DFT results

* zinc-blende gallium(III) nitride, external pressure of 4 GPa: HSE06@PBE computed bandgap 2.9 eV [measured: GaN (zincblende, F-43m) at ambient pressure: band gap = 3.3 eV (0 K, direct)]
* CdHgZn2S4 in P3m1: GW (G₀W₀@PBE) computed bandgap 1.2 eV
* cubic tantalum monophosphide (TaP) in Fm-3m: r2SCAN meta-GGA computed bandgap 0.0 eV [measured: TaP (I41md): band gap = 0 eV (metallic, no gap)]
* tetragonal MoO6Re in P4mm, uniaxial strain ε = +1% along [100]: r2SCAN meta-GGA computed bandgap 0.0 eV
* rhombohedral ordered Ga0.5Al0.5N in R3m, uniaxial strain ε = +1.5% along [11-20]: GW (G₀W₀@PBE) computed bandgap 4.0 eV
* orthorhombic CdO3Zn2 in Cmc21, +3% (001) biaxial strain: GGA-PBE computed bandgap 0.3 eV
* NbWSe3Te in P3m1: LAK computed bandgap 0.0 eV
* WMoSeTe3 in P3m1: vdW-DF computed bandgap 0.6 eV